Compound, Space group, Case, observed, Method, Remark, Result
rhombohedral SrTiH₄, "R-3m, #166", -, -, PET-MAD-S 1.6 (machine-learned potential), -, lowest zone-centre optic mode frequency (negative when imaginary) 145.4 cm^-1
tetragonal RbCoF₃, "P4/mmm, #123", constrained to the KCoF₃ lattice, "unstrained RbCoF3 (phase not stated): ordered moment 3 μB (for Co, 4.2 K)", SCAN, "doubtful: the run may have ended in a false, metastable or unconverged electronic or spin state", D(E) averaged from about 0.4 eV below to about 0.4 eV above EF 0.696 states/eV per atom; largest on-site spin moment 2.730 Bohr magnetons
trigonal Zr₂TiS₄Se₂, "P3m1, #156", -, -, AK13, -, electron effective mass 0.70 mₑ
NaAuSe2, C2/m, -, -, DFT-LDA, doubtful: it includes the strain energy of another functional's geometry, heat of formation -0.46 eV/atom
Zr3Ga2, P4/mbm, -, volume 19.94 Å³/atom (diffraction), HSE03, -, atomic volume 19.9 Å3/atom
cubic Be₅Fe, "F-43m, #216", treated as non-magnetic, -, DFT (PBEsol), -, atomic volume 8.0 Å3/atom
orthorhombic Ti₂CoNiGe₂, "Pmc2₁, #26", -, -, r2SCAN meta-GGA, -, D(E) averaged from about 0.4 eV below to about 0.4 eV above EF 0.678 states/eV per atom; G_Hill 89.24 GPa; Hill-averaged Young's modulus 228.8 GPa; Voigt-Reuss-Hill Poisson ratio ν_VRH 0.282; polycrystalline longitudinal elastic wave velocity vl 6.353 km s⁻¹; transverse elastic wave velocity in the polycrystal 3.501 km s⁻¹
orthorhombic Ba₂SrAg₃In₉, "Fmm2, #42", -, -, DFT (PBEsol), -, atomic volume 26.8 Å3/atom
monoclinic C₂₆H₁₂Br₄FeO₂S₁₂, "C2/c, #15", biaxially strained by -2% in the (001) plane, -, rVV10, -, net magnetic moment μ 0.09 μB per atom
monoclinic BiCrCl₆, "C2, #5", constrained to the BiCrBr₆ lattice, -, r2SCAN+rVV10, -, average nearest-neighbor distance 2.424 angstrom; mean first-shell distance at the Cl site 2.379 angstrom
monoclinic Ru₄CoIr₇, "C2, #5", -, -, MACE-MPA-0 (machine-learned potential), -, atomic volume 14.0 Å3/atom
SrSn2Se3, Immm, -1.2% uniaxial strain along [010], -, HSE06 hybrid DFT, -, theoretical VBM–CBM gap 0.99 eV
hexagonal Sc₃O, "P6₃22, #182", biaxially strained by +0.5% in the (0001) plane, -, v2-sregTM, -, D(E) averaged from about 0.2 eV below to about 0.2 eV above EF 1.378 states/eV per atom
wurtzite ZnSe, -, -2.25% [1-100] uniaxial strain, "unstrained ZnSe (wurtzite, P63mc): band gap 2.8 eV (0 K, direct)", GLLB-SC, -, theoretical minimum direct band gap 2.151 eV
monoclinic ordered LaSi₀.₂₅Ge₀.₇₅, "Cm, #8", -, -, DFT (PBEsol), -, lowest zone-centre optic mode frequency (negative when imaginary) 75.72 cm^-1
tetragonal ordered InP₀.₅As₀.₅, "P-4m2, #115", -, -, rev-vdW-DF2, without LO-TO splitting, ω_max(Γ) 286 cm^-1
trigonal Sc₂In₃AlN₆, "P3m1, #156", -, -, HSE06 hybrid DFT, -, theoretical VBM–CBM gap 2.14 eV
rock-salt InP, -, -, "bulk modulus 130 GPa (6-coordinate, high-pressure phase)", DFT (PBEsol), -, incompressibility 87 GPa
tetragonal ScPt₅Sb, "P4/mmm, #123", -, -, revTPSS, doubtful: it includes the strain energy of another functional's geometry, heat of formation -0.73 eV/atom
Pd3Sn, Fm-3m, -, Pd3Sn (Pm-3m): volume 15.71 Å³/atom (diffraction), DFT-LDA, -, atomic volume 15.3 Å3/atom
tetragonal SrIn₂S₄, "I422, #97", -, -, DFT (PBEsol), -, θD^el 245.4 K
N-Nb2O5, C2/m, -, "Nb2O5 (α): electron mass 4 m_e (oxygen-deficient, n-type, Seebeck effect)", BEEF-vdW, -, electron effective mass 0.69 mₑ
monoclinic In₂Ge₂Te₇, "C2/m, #12", -, -, DFT (PBEsol), -, D(E) averaged from about 0.4 eV below to about 0.4 eV above EF 0.245 states/eV per atom
tetragonal AmO₂, "P4₂/mnm, #136", -, -, r2SCAN meta-GGA, -, net magnetic moment μ 1.67 μB per atom